DFT results

At the HSE06 level, rhombohedral GaThTe3 (R-3) shows a computed lowest direct bandgap of 1.54 eV and a computed electronic band gap Eg with SOC included of 1.45 eV.
At the r2SCAN+U level, cubic Li3CuF6 (Ia-3) shows a computed lowest direct bandgap of 2.53 eV.
At the HSE06 level, monoclinic CsCuHfSe3 (P21/m) shows a computed lowest direct bandgap of 1.17 eV and a computed electronic band gap Eg with SOC included of 1.10 eV. Measurements on CsCuHfSe3 (Cmcm) find a band gap of 1.2 eV (powder, diffuse reflectance).
According to HSE06, monoclinic Mg9Zn2O10(OH)F (P21/m) has a computed lowest direct bandgap of 5.37 eV.
According to HSE06+D3, tetragonal LiInI2 (I-42d) has a computed lowest direct bandgap of 3.27 eV, a computed electronic band gap Eg with SOC included of 2.72 eV, a ρ of 4.39 g cm⁻³ and an E_compound − E_competing phases of 80 meV atom⁻¹.
According to HSE06, Sc4As2S3 (P-3m1) has a computed lowest direct bandgap of 1.73 eV and a computed electronic band gap Eg with SOC included of 0.62 eV.
According to HSE06, Lu2Ti3O7S2 (Pbcm) has a computed lowest direct bandgap of 1.87 eV, a computed electronic band gap Eg with SOC included of 1.81 eV, a ρ of 5.06 g cm⁻³ and an E_compound − E_competing phases of 25 meV atom⁻¹.
According to r2SCANh, tetragonal MgHfN2 (I41/amd) has a computed lowest direct bandgap of 1.81 eV, a computed electronic band gap Eg with SOC included of 1.74 eV, a ρ of 8.62 g cm⁻³ and an E_compound − E_competing phases of -169 meV atom⁻¹.
At the HSE06 level, orthorhombic Sc2CrMo2O12 (Fmm2) shows a computed lowest direct bandgap of 2.90 eV and a computed electronic band gap Eg with SOC included of 2.77 eV.
According to HSE06, orthorhombic KZn4P3 (Cmcm) has a computed lowest direct bandgap of 1.23 eV.
According to HSE06, orthorhombic dinitrogen oxide (Pnma) has a computed lowest direct bandgap of 7.59 eV.
According to HSE06, triclinic Li7AlNb2O10 (P-1) has a computed lowest direct bandgap of 5.43 eV and a computed electronic band gap Eg with SOC included of 5.37 eV.
According to HSE06, InAlGe2Se2 (R3m) has a computed lowest direct bandgap of 1.30 eV and a computed electronic band gap Eg with SOC included of 1.26 eV.
According to HSE06, CaSn3F12 (P21) has a computed lowest direct bandgap of 4.94 eV and a computed electronic band gap Eg with SOC included of 4.87 eV.
According to HSE06, rhombohedral BiSc2SbO6 (R3) has a computed lowest direct bandgap of 4.40 eV and a computed electronic band gap Eg with SOC included of 4.14 eV.
According to r2SCAN+rVV10, orthorhombic La3InSe6 (Cmc21) has a computed lowest direct bandgap of 2.22 eV.